Computed values

AsO₈PY₂ in I4̄2d, #122 / PBEsol / volume: 26.2 A^3/atom
dhcp aluminum / LDA (remark: without LO-TO splitting) / highest phonon wavenumber at q = 0 (without LO–TO splitting): 325 cm⁻¹
Al₂AsSb in R3m, #160 / PBE / lowest q = 0 optical phonon frequency ν_opt (minus sign if imaginary): 60.10 cm⁻¹
C₂CrHf₃N₂ in P4mm, #99 / MACE-MPA-0 (machine-learned potential) / formation energy per atom: -1.09 eV atom⁻¹
COSSi₂ in Cc, #9, uniaxially strained by -2.4% along [010], zero transverse strain / WC / theoretical min. direct gap: 2.773 eV
ZrTi3N4 in R-3m, +3% biaxial strain in the (0001) plane, other dimensions held / PET-OMat-S (machine-learned potential) / E_strained − E_unstrained: 31.77 meV/atom / half-trace of the in-plane stress tensor (compression negative): 15.65 GPa
AlNTa in P4/nmm, #129 / PBEsol / N(E) within ~0.2 eV of E_F: 0.379 states/eV per atom
Br₆Cs₂GeHg in P4/mmm, #123, -1% (001) biaxial strain / PBEsol / volume: 33.0 A^3/atom
Co₃Ta in P3m1, #156, 5 GPa / EAM (force field) / volume: 12.3 A^3/atom; vs expt.: Co3Ta (Pm-3m) at ambient pressure: volume 12.36 Å³/atom (diffraction)
skutterudite cobalt triantimonide / SevenNet-0 (machine-learned potential) / polycrystalline longitudinal sound velocity: 3.813 km s⁻¹ / transverse wave speed c_T in a polycrystalline solid: 1.627 km s⁻¹ / θ_D from elastic constants: 190.4 K; vs expt.: longitudinal speed of sound 4.76 km/s (skutterudite, 298 K, 99% dense), transverse speed of sound 2788 m/s, Debye temperature 307 K (skutterudite)
PbCl₂ (lead(II) chloride), 2D slab / HSE06@PBE / theoretical bandgap energy: 3.96 eV
MgSn5O6 in Cm / r2SCAN / electron effective mass: 0.33 m_0
PdPtSi₂ in Pmn2₁, #31, +2.4% (100) biaxial strain / PW91 / N(E) within ~0.2 eV of E_F: 0.256 states/eV per atom
InN₄Sc₃ in Pmmm, #47 / MACE-MPA-0 (machine-learned potential) / formation energy per atom: -1.39 eV atom⁻¹
Ti3NbN4 in Pm-3m / r2SCAN / formation energy per atom: -1.71 eV atom⁻¹
In₂N₃Y in Immm, #71 / PBEsol / volume: 13.2 A^3/atom